Within PET-MAD-S 1.6 (machine-learned potential), lanthanum zirconate pyrochlore (+3% uniaxial strain along [001]) is found to have an average volume per atom of 14 Å³/atom. Experiment gives unstrained La2Zr2O7 (Fd-3m) a volume of 14.35 Å³/atom (diffraction). AlB3N4 (P-4m2) (-1.5% biaxial strain in the (110) plane) was studied in PET-OMat-S (machine-learned potential), where its average volume per atom equals 7 Å³/atom. dicobalt carbide (Co2C) (Pnnm) (+3.6% biaxial strain in the (001) plane) was studied in PET-OMAD-S (machine-learned potential), where its average volume per atom equals 9 Å³/atom. In experiments on unstrained Co2C (Pnnm), the volume is 9.38 Å³/atom (diffraction). Within MACE-MPA-0 (machine-learned potential), Sb2Ga2P3As (Pm) is found to have an average volume per atom of 28 Å³/atom.